Calculated properties

ZrSiC2 (P6_3mc, No. 186), -2.4% (0001) biaxial strain / HSEsol / calculated smallest direct gap 1.443 eV
ordered In0.2Ga0.4Al0.4As (Cm, No. 8), +2% biaxial (001) strain at constant perpendicular cell length / HSE06@PBE / calculated smallest direct gap 1.179 eV
GeSi3O8 (Immm), +6.75% shear strain between [010] and [100] / GW (G0W0 from PBE) / calculated smallest direct gap 6.525 eV
Sr3SSe2 (P-6m2, No. 187) / PBE / calculated smallest direct gap 2.650 eV
ZnSnS2 (P-6m2, No. 187) / r2SCAN / calculated smallest direct gap 0.700 eV
delta-gallium monoselenide, ε_[11-20] = +0.5%, uniaxial / r²SCAN+D3(BJ) / calculated smallest direct gap 1.379 eV; vs measured: GaSe (P63mc): band gap 2.3 eV (film, 3 layers, 77 K, scanning tunnelling spectroscopy)
B2 thallous bromide / B3PW91 / calculated smallest direct gap 2.673 eV; vs measured: smallest direct gap 3.02 eV (CsCl structure, 4.2 K, X6+ to X6-)
Hf2TiO6 (P-3m1) / HSE03 / calculated smallest direct gap 3.376 eV
Mg2AsBr (R3m, No. 160), at a pressure of 4 GPa / GW (G0W0 from PBEsol) / calculated smallest direct gap 0.880 eV
CdHgZn2S4 (P3m1), -1% biaxial strain in the (0001) plane / r2SCAN / calculated smallest direct gap 1.091 eV
AgO4I (I-42m, No. 121) / HSE06+D3(BJ) / calculated smallest direct gap 2.336 eV
InGaP2 (Pmn21), -2% uniaxial strain along [100] / GLLB-SC / calculated smallest direct gap 1.889 eV; vs measured: unstrained Ga0.5In0.5P (alloy, F-43m): band gap 1.98 eV